{"compound": "barium trimolybdate", "space_group": "P21/c, #14", "method": "r2SCAN+U", "volume [Å³/atom]": 13.9}
{"compound": "IrB3", "space_group": "P63/mmc", "system": "(10-11) surface", "method": "r²SCAN", "surface energy [J/m2]": 1.88}
{"compound": "Sb4Te3", "space_group": "R-3m, #166", "method": "r2SCAN+rVV10", "volume [Å³/atom]": 32.2, "experiment": "volume 31.50 Å³/atom (293 K, diffraction)"}
{"compound": "lanthanum oxytelluride", "space_group": "P-3m1, #164", "method": "r2SCAN+rVV10", "density [g/cm³]": 6.49, "energy above competing phases [meV/atom]": 115, "cohesive energy [eV/atom]": 6.56}
{"compound": "lautite (CuAsS)", "space_group": "Pnma, #62", "method": "r2SCAN+rVV10, for the best-conducting or the mean polarisation", "photon energy at which transitions between bands give an ε2 of 1 for the best-conducting or the mean polarisation [eV]": 0.45}
{"compound": "petzite (Ag3AuTe2)", "method": "r²SCAN", "formation energy [eV/atom]": -0.10}
{"compound": "AgZn2InTe4", "space_group": "I-42m, #121", "method": "DD-r2SCANH with spin-orbit coupling", "excess of the least direct gap over the band gap by DD-r2SCANH [eV]": 0.00}
{"compound": "Ni4Au2Si7", "space_group": "C2/m", "method": "r²SCAN", "density [g/cm³]": 7.66, "energy above competing phases [meV/atom]": -2, "cohesive energy [eV/atom]": 4.79, "states at Fermi level [per eV per atom]": 0.14}
{"compound": "Nb2RuB2", "space_group": "P4/mnc, #128", "method": "r²SCAN", "formation energy [eV/atom]": -0.69}
{"compound": "Mg2Si2AsP3", "space_group": "C2", "method": "r2SCANh", "magnetic moment [μB/atom]": 0.00}
{"compound": "Zr3BeO", "space_group": "Cmcm, #63", "method": "r²SCAN", "shear modulus [GPa]": 80, "Young's modulus [GPa]": 201}
{"compound": "TiW", "space_group": "Cmmm, #65", "method": "r2SCAN, from the optical spectrum", "plasma energy of the free electrons [eV]": 6.88}